First-principles data

MnS in I-4m2
functional: PBEsol
magnetization M: 0.00 μ_B/atom

wurtzite CdTe, +0.5% uniaxial strain along [0001]
functional: r2SCAN
volume: 35.4 A^3/atom
measured: unstrained CdTe (F-43m): volume 34.01 Å³/atom (diffraction)

LaScAg2F8 in I4/mmm
functional: r2SCAN
largest normal-mode wavenumber at the simulation cell's Brillouin-zone center: 456.9 cm⁻¹

SrLa in P4/nmm
functional: revTPSS
volume: 43.6 A^3/atom